ZrNi<sub>2</sub>S<sub>4</sub> (space group Cmmm, orthorhombic) by r2SCAN -> net spin moment 0.00 Bohr magnetons per atom
U<sub>3</sub>RaRb<sub>4</sub>O<sub>12</sub> (space group Fmm2, orthorhombic), nonmagnetic calculation by r²SCAN+rVV10 -> crystal density 6.32 g/cm^3, cohesive energy 5.85 eV/atom
NiScP (space group P6<sub>3</sub>/mmc, hexagonal) by PBE -> crystal density 4.99 g/cm^3, decomposition energy (negative if stable) 54 meV atom⁻¹, cohesive energy 5.29 eV/atom, electronic density of states at the Fermi level N(E<sub>F</sub>) 0.49 per eV per atom
L10 NiCo, double counting: fixed, kelvin: 600 by PBEsol+DMFT at 600 K with a fixed double counting -> proportion of states on the magnetic ions at the poorer edge of the DMFT band gap, defined as 0 if the gap is absent or set by a broad band 0.0 %
double perovskite Ca2MnReO6 (space group P21/c) by r2SCAN -> maximum local magnetic moment 3.93 μB, magnetic polarization J 0.00 T, energy change from FM to the most stable non-FM ordering -22 meV per magnetic atom; vs expt.: ordered moment 4.35 μB (for Mn, at 2 K, by neutron diffraction, on a powder)
RbTl2WO3F3 (space group R3) by r²SCAN+rVV10 -> calculated band gap 3.80 eV
LiMnP (space group P4222) by r²SCAN+rVV10 -> formation energy from the elements -0.73 eV/atom
Ni<sub>2</sub>KTeSe (space group I4mm, tetragonal) by PBEsol+Gutzwiller -> DFT+Gutzwiller mass renormalization 1.19, electronic specific heat coefficient per formula unit (Gutzwiller approximation) 16.5 mJ/(mol K²), single-component local moment m<sub>rms</sub> of the most magnetic site within the Gutzwiller approximation (GA) 0.98 μB
RhMnGe (space group Ima2, orthorhombic) by PBE -> maximum local magnetic moment 3.59 μB, magnetic polarization J 1.01 T, absolute spin polarisation at the Fermi level 51 %, energy change from FM to the most stable non-FM ordering 48 meV per magnetic atom
Cr<sub>5</sub>Li<sub>13</sub>O<sub>18</sub> (space group Fdd2, orthorhombic), metal: Li, role: cathode, start: crystal by r²SCAN+U+rVV10 -> specific capacity Q for Li at potentials ≥ 1.5 V 336 mAh/g, volume change on Li uptake down to 1.5 V 24 %
CeB<sub>3</sub> (space group P4/mbm, tetragonal) by PBE -> formation energy from the elements -0.39 eV/atom
VNaN<sub>2</sub> (space group I-42d, tetragonal) by r2SCAN -> formation energy from the elements -0.91 eV/atom
FeS (space group P42/mnm) by r2SCAN -> degree of spin polarisation of a current flowing in the best direction 29 %, largest altermagnetic splitting between spin-up and spin-down bands 0.17 eV, average altermagnetic (AM) splitting of opposite-spin bands 0.029 eV, energy of the lowest non-altermagnetic order relative to the lowest altermagnetic order 75.0 meV per magnetic atom
CoLiS<sub>2</sub> (space group I-42d, tetragonal) by r2SCAN -> net spin moment 0.00 Bohr magnetons per atom
TiScLiO<sub>4</sub> (space group I-4m2, tetragonal) by r2SCAN -> net spin moment 0.00 Bohr magnetons per atom
SnFe<sub>2</sub>U<sub>2</sub> (space group P4/mbm, tetragonal) by r2SCAN -> formation energy from the elements -0.01 eV/atom